Formula  Space group  Case  observed  Method  Result
C$_{24}$H$_{56}$BiI$_{9}$N$_{4}$  P$\bar{1}$  +3% uniaxial strain parallel to [010]  unstrained C24H56BiI9N4 (P-1): optical gap 1.58 eV (absorption onset)  r2SCAN+SOC  calculated E$_{g}$^dir 2.140 eV
LaAlTa2O8  P2  -  -  HSE06 hybrid DFT  calculated E$_{g}$^dir 5.365 eV; median optical transition energy 9.950 eV
BaNa$_{4}$As$_{2}$  R$\bar{3}$m  biaxial ε$_{∥}$ = +2%, (10$\bar{1}$0) plane  -  HSE12  calculated E$_{g}$^dir 1.280 eV
TiBaS$_{3}$  P3m1  -  TiBaS3 (hexagonal room-temperature phase, P63cm): band gap 0.3 eV (300 K, scanning tunnelling spectroscopy)  GW (G0W0 from PBE)  calculated E$_{g}$^dir 1.686 eV
Pb$_{2}$SeTe  -  ultrathin sheet  -  HSE06 hybrid DFT  calculated E$_{g}$^dir 1.409 eV
Cd$_{5}$BeS$_{4}$Te$_{2}$  P3m1  -  -  HSE06 hybrid DFT  calculated E$_{g}$^dir 0.692 eV
ZnAg$_{2}$SiS$_{4}$  Pc  -  optical gap 3.28 eV (at an unstated temperature, by diffuse reflectance spectroscopy)  HSE06 hybrid DFT  calculated E$_{g}$^dir 3.107 eV
Nb2MoO8  Cmm2  at 7.5 GPa  -  HSE06 hybrid DFT  calculated E$_{g}$^dir 2.970 eV; orientationally averaged effective hole mass (harmonic average) 2.109 m_e
Y$_{2}$Sr$_{2}$O$_{4}$IBr  P4mm  -  -  MN12-SX  calculated E$_{g}$^dir 3.606 eV
4H-GeC  -  -3% uniaxial strain parallel to [0001]  -  HSE06 hybrid DFT  calculated E$_{g}$^dir 3.805 eV; orientationally averaged effective hole mass (harmonic average) 0.374 m_e
TlBa$_{2}$SbO$_{6}$  Fm$\bar{3}$m  biaxial ε$_{∥}$ = -4.5%, (001) plane  -  PBEsol+D3(BJ)  calculated E$_{g}$^dir 0.381 eV
W$_{2}$HfO$_{8}$  P$\bar{3}$m1  -  -  HSE06+D3(BJ)  calculated E$_{g}$^dir 5.159 eV
Zr$_{3}$Hf$_{3}$Y$_{4}$O$_{18}$  Cm  -  -  DD-r2SCANH  calculated E$_{g}$^dir 5.331 eV
MoCu$_{2}$Te$_{4}$  I$\bar{4}$2m  -  -  M05-2X  calculated E$_{g}$^dir 2.964 eV
C$_{6}$H$_{2}$Br$_{2}$N$_{2}$O  P2$_{1}$2$_{1}$2$_{1}$  under 2 GPa pressure  -  HSE06+D3(BJ)  calculated E$_{g}$^dir 2.687 eV; orientationally averaged effective hole mass (harmonic average) 5.053 m_e
YSO  Cm  -  -  B1WC  calculated E$_{g}$^dir 3.606 eV